First-principles data

Within PBEsol, tetragonal ordered In0.5Al0.5Sb (P-4m2, #115) (-1% uniaxial strain along [100]) is found to have a lowest optical phonon at the zone centre (negative if imaginary) of 45.61 cm⁻¹. Within r2SCAN, SiGe (P-3m1) (-4.5% uniaxial strain along [0001]) is found to have a lowest optical phonon at the zone centre (negative if imaginary) of 58.88 cm⁻¹. Within PBEsol, CaZn3O4 (R3m) is found to have a lowest optical phonon at the zone centre (negative if imaginary) of 37.54 cm⁻¹. Within LDA, cubic SrTiO3 (-2% uniaxial strain along [001]) is found to have a lowest optical phonon at the zone centre (negative if imaginary) of -99.20 cm⁻¹ and a mean electronic relative permittivity of 6.303. Experiment gives unstrained SrTiO3 (Pm-3m) an electronic permittivity of 5.8 (powder, infrared reflectivity fit). hexagonal MnSe (P6_3/mmc, #194) was studied in optB88-vdW (remark: not the ground state; doubtful), where its lowest optical phonon at the zone centre (negative if imaginary) equals 119.0 cm⁻¹. Within PBE+D3(BJ), a sheet of Bi2STe2 is found to have a lowest optical phonon at the zone centre (negative if imaginary) of 40.80 cm⁻¹. hexagonal InBNP (P-6m2, #187) was studied in PBE+D3, where its lowest optical phonon at the zone centre (negative if imaginary) equals -140.4 cm⁻¹. Within PBEsol, 2H delafossite CuInO2 (+3% uniaxial strain along [0001], other dimensions held) is found to have a lowest optical phonon at the zone centre (negative if imaginary) of 46.15 cm⁻¹. Within PET-OMat-S (machine-learned potential), rhombohedral Co3PdNi3 (R3, #146) is found to have a lowest optical phonon at the zone centre (negative if imaginary) of 145.1 cm⁻¹. trigonal TiSiC2 (P3m1, #156) was studied in PET-OMAD-S+D3(BJ) (machine-learned potential), where its lowest optical phonon at the zone centre (negative if imaginary) equals 49.91 cm⁻¹. Within rev-vdW-DF2, trigonal SnSSe (P-3m1, #164) is found to have a lowest optical phonon at the zone centre (negative if imaginary) of 30.51 cm⁻¹. hexagonal ErCo4Si (P-6m2, #187) was studied in MACE-MPA-0 (machine-learned potential), where its lowest optical phonon at the zone centre (negative if imaginary) equals 63.34 cm⁻¹. Within PBE, wurtzite SiC (started as wurtzite) is found to have a lowest optical phonon at the zone centre (negative if imaginary) of 257.1 cm⁻¹, a mean electronic relative permittivity of 7.078, a long-wavelength refractive index (mean over directions) of 2.660 and a birefringence (extraordinary less ordinary index) of 0.069. Experiment gives SiC (P63mc) an electronic permittivity of 6.84 (along c, long-wavelength limit of Cauchy fit to measured indices) and a refractive index of 2.6686 (2H, at 500 nm). Experiment gives SiC (moissanite, P63mc) a size of the birefringence of 0.043 (synthetic). Within PET-OMat-S (machine-learned potential), hexagonal La2Ru3Pt3B4 (P6/mmm, #191) is found to have a lowest optical phonon at the zone centre (negative if imaginary) of 57.08 cm⁻¹. cubic ordered CuI0.25Cl0.75 (P-43m, #215) (-3% biaxial strain in the (111) plane, other dimensions held) was studied in GFN1-xTB (tight binding), where its lowest optical phonon at the zone centre (negative if imaginary) equals 50.04 cm⁻¹. skutterudite NiSb3 (on the lattice of RhSb3) was studied in r2SCAN, where its lowest optical phonon at the zone centre (negative if imaginary) equals 66.72 cm⁻¹. Within rVV10, Pb2BiTaO6 (Pmm2) is found to have a lowest optical phonon at the zone centre (negative if imaginary) of -127.1 cm⁻¹. alpha-AlH3 (-2% uniaxial strain along [0001]) was studied in PET-OMAD-S (machine-learned potential), where its lowest optical phonon at the zone centre (negative if imaginary) equals 290.6 cm⁻¹. Within PET-OMat-S (machine-learned potential), monoclinic RhCo7 (C2/m, #12) is found to have a lowest optical phonon at the zone centre (negative if imaginary) of 103.3 cm⁻¹. trigonal ordered Cd0.5Zn0.5Te (P3m1, #156) was studied in PBE+D3, where its lowest optical phonon at the zone centre (negative if imaginary) equals 30.41 cm⁻¹. Within rigid-ion Morse (force field), α-Li2O (+3.6% biaxial strain in the (110) plane) is found to have a lowest optical phonon at the zone centre (negative if imaginary) of 420.0 cm⁻¹. Within MACE-MPA-0 (machine-learned potential), tetragonal Th2Cu (I4/mcm, #140) is found to have a lowest optical phonon at the zone centre (negative if imaginary) of 40.86 cm⁻¹. orthorhombic KLaTi2O6 (Amm2, #38) was studied in PBE, where its lowest optical phonon at the zone centre (negative if imaginary) equals 59.29 cm⁻¹, its mean electronic relative permittivity equals 6.098 and its long-wavelength refractive index (mean over directions) equals 2.470. Within LDA, anatase TiO2 (I4_1/amd, #141) is found to have a lowest optical phonon at the zone centre (negative if imaginary) of 150.6 cm⁻¹.